DFT results

BaMnGe (space group P4/nmm) (-1% biaxial strain in the (100) plane) was studied in DFT (r2SCAN), where its average nearest-neighbour interatomic distance equals 2.868 angstrom, its minimum first-shell distance around Ba equals 3.423 angstrom, its longest Ba bond length in the first coordination shell equals 3.650 angstrom and its strain component in the direction normal to (100) equals 0.023 %. Pt2Pd2Zn (space group Immm) was studied in DFT (PBEsol), where its cell volume per atom equals 14.5 Å3/atom. AgLi2LaP2 (space group P-3m1) (+3% uniaxial strain along [0001], other dimensions held) was studied in DFT (PBEsol), where its theoretical band gap equals 0.26 eV. Within DFT (r2SCAN), ZrMoSe4 (space group C2/m) is found to have a magnetization M of 0.33 Bohr magnetons per atom. Within DFT (r2SCAN), Ti3Pt3Ge2C (space group I-4m2) (remark: doubtful) is found to have a static relative permittivity of 23.6. TiTa2Si2 (space group P4/mbm) was studied in DFT (r2SCAN), where its cell volume per atom equals 15.3 Å3/atom. Co5As (space group Cmmm) was studied in rev-vdW-DF2, where its magnetization M equals 0.96 Bohr magnetons per atom. Within hybrid DFT (HSE06), In3AlS6 (space group R3) is found to have a me* of 0.13 m₀. V4C2SSe (space group P-6m2) was studied in HSE03+SOC, where its cell volume per atom equals 11.6 Å3/atom. Within PET-OMAD-S (machine-learned potential), ScAlN2 (space group R-3m) (2.5 GPa) is found to have a softest optical mode frequency at q = 0 (negative if unstable) of 218.3 cm⁻¹, an average κL at 300 K of 26.27 W m⁻¹ K⁻¹, a lattice thermal conductivity perpendicular to the c axis at 300 K of 26.87 W m⁻¹ K⁻¹, a lattice thermal conductivity parallel to c (300 K) of 25.06 W m⁻¹ K⁻¹ and a mean phonon thermal conductivity κph at 300 K, excluding phonon-isotope scattering of 26.27 W m⁻¹ K⁻¹. Cd4SnGeO8 (space group C2/m) ((010) plane strained biaxially by +0.5%) was studied in DFT (PBEsol), where its strain energy equals 0.401 meV per atom and its ⟨σ∥⟩ (tension positive) equals 0.969 GPa. Within PET-OMAD-S (machine-learned potential), MgBeHg2S4 (space group I-42m) is found to have a shear modulus (VRH average) of 22.45 GPa, a modulus of elasticity (Hill average) of 60.36 GPa, an elastic constant C11 of 87.37 GPa, an elastic constant C12 of 55.49 GPa, an elastic constant C13 of 55.54 GPa and an elastic constant C33 of 76.27 GPa. Within DFT (r2SCAN), γ-molybdenum monocarbide is found to have a lattice parameter a of 2.911 angstrom, a lattice parameter c of 2.818 angstrom, a crystal density of 8.669 g/cc, an average nearest-neighbour interatomic distance of 2.193 angstrom, a minimum first-shell distance around Mo of 2.193 angstrom and a longest Mo bond length in the first coordination shell of 2.193 angstrom. When it is measured, a = 2.901 Å (γ, hexagonal) and the density is 8.65 g/cm³ (γ, hexagonal). Within WC, Cs3RbTe2 (space group P-4m2) is found to have a me* of 0.34 m₀. BeGePAs (space group Cc) was studied in hybrid DFT (HSE06), where its cell volume per atom equals 18.5 Å3/atom. Within MS-PBEl, TaNb2AlB8 (space group P6/mmm) (remark: doubtful: it includes the strain energy of another functional's geometry) is found to have a ΔEf of -0.52 eV per atom. Within N12, Ta5Pt (space group C2/m) (+1.5% biaxial strain in the (100) plane, other dimensions held) is found to have a DOS within ~0.2 eV of EF of 0.695 states/eV per atom, a strain energy of 10.83 meV per atom and a ⟨σ∥⟩ (tension positive) of 7.016 GPa. SrCu (space group R-3m) was studied in DFT (PBEsol), where its cell volume per atom equals 29.8 Å3/atom. thortveitite-type In2Ge2O7 (space group C2/m) (+1.5% biaxial strain in the (001) plane) was studied in GAM, where its cell volume per atom equals 13.8 Å3/atom. As measured, unstrained In2Ge2O7 (C2/m) has a volume of 12.54 Å³/atom (diffraction). Within r2SCAN+D3(BJ), Al2Ga2TeSe2S (space group Pm) is found to have a ΔEf of -0.72 eV per atom. molybdenum monophosphide (MoP) (space group P-6m2) was studied in DFT-LDA, where its cell volume per atom equals 13.9 Å3/atom. Measurements on it find a volume of 14.35 Å³/atom (diffraction). Within r2SCAN+D3(BJ), Mg2SeTe (space group R3m) is found to have a cell volume per atom of 29.4 Å3/atom. Within DFT (r2SCAN), Ta5Bi (space group Cmmm) is found to have a crystal density of 16.30 g/cc, an average nearest-neighbour interatomic distance of 2.863 angstrom, a lattice parameter a of 4.645 angstrom, a unit cell dimension b of 13.76 angstrom, a lattice parameter c of 3.552 angstrom and a mean Ta–neighbor distance (8 nearest neighbors) of 2.905 angstrom. TiMo5Si4 (space group P4/mmm) was studied in BEEF-vdW, where its DOS within ~0.2 eV of EF equals 0.925 states/eV per atom.